First-principles data

With r2SCAN meta-GGA, we obtain for double perovskite OsNd2LiO6 a magnitude of the Os quadrupole coupling constant of 65.1 MHz and a highest zero-field quadrupole resonance frequency of the Os nuclei of 35.5 MHz.

Calculations on SRO (SrRuO3) (space group R-3c) with DFT (PBEsol) yield a ρ(300 K) of 54.0 μΩ-cm. Experimentally, SrRuO3 (Pnma) has a resistivity of 280 μΩ cm (single crystal, 300 K).

Calculations on Pt6Ca3Si2 (space group Im-3m) with r2SCAN meta-GGA yield a density of states at the Fermi energy of 0.30 per eV per atom.

With GW (G₀W₀@r²SCAN), we obtain for TiSrN2 (space group P4/nmm) a calculated band-gap energy of 1.91 eV. As measured, TiSrN2 (P4/nmm) has a band gap of 1.63 eV (polycrystal, optical absorption edge).

With r2SCAN meta-GGA, we obtain for Zn2K2Si8O19 (space group C2) (T = 300 K) a phonon frequency at which cumulative κ_lat reaches 50% of the total of 77 1/cm.

Calculations on Ti3Mn4Al (space group P4/mmm) with r2SCAN meta-GGA yield an energy above the convex hull of 51 meV/atom.

Calculations on RbUS2 (space group R-3m) with HSE06 hybrid DFT yield a calculated band-gap energy of 0.41 eV.

With r²SCAN + spin-orbit coupling, we obtain for electron carriers in CdMg4S5 (space group P3m1) a highest power factor normalised by the relaxation time at 300 K of 1.8 ×10¹⁰ W/(m K² s), a highest power factor normalised by the relaxation time at 600 K of 3.4 ×10¹⁰ W/(m K² s) and a highest power factor normalised by the relaxation time at 900 K of 4.8 ×10¹⁰ W/(m K² s).